DFT results

okayamalite (Ca2B2SiO7) ([100] axis strained uniaxially by -2%) was studied in GLLB-SC (remark: doubtful), where its harmonic mean of the directional hole effective masses equals 3.603 m_e.

Within AM05, Co1 W3 (Fm-3m, #225) is found to have a magnetization M of 0.35 μB per atom.

Within r2SCAN, PbSb2O6-type NiSb2O6 (under an applied pressure of 6 GPa) is found to have a magnetization M of 0.22 μB per atom.

Al1 B1 N1 Sb1 (P3m1, #156) (under an applied pressure of 2 GPa) was studied in r2SCAN, where its density of states within about 0.4 eV of the Fermi energy equals 0.145 states/eV per atom.

Within r2SCAN, Ge1 Ir1 Pt1 Si1 (Pm, #6) (+1.5% equibiaxial strain in (010)) is found to have a first-shell Pt bond distance (max.) of 3.063 Å and an out-of-plane strain normal to (010) of -1.450 %.

KAlTe2 (I4/mcm) was studied in PBEsol, where its mean atomic volume equals 31.2 Å^3/atom.

B-Ta2O5 (C2/c, #15) (+1.5% equibiaxial strain in (001), other strain components zero) was studied in evGW0@r2SCAN, where its calculated smallest valence-to-conduction band gap at the same k-point equals 4.937 eV. Experimentally, unstrained Ta2O5 (Amm2) has a band gap of 4.0 eV (powder, diffuse reflectance).

Within PBEsol, NbCo3Ge2 (P63/mmc) is found to have a mean atomic volume of 12.4 Å^3/atom.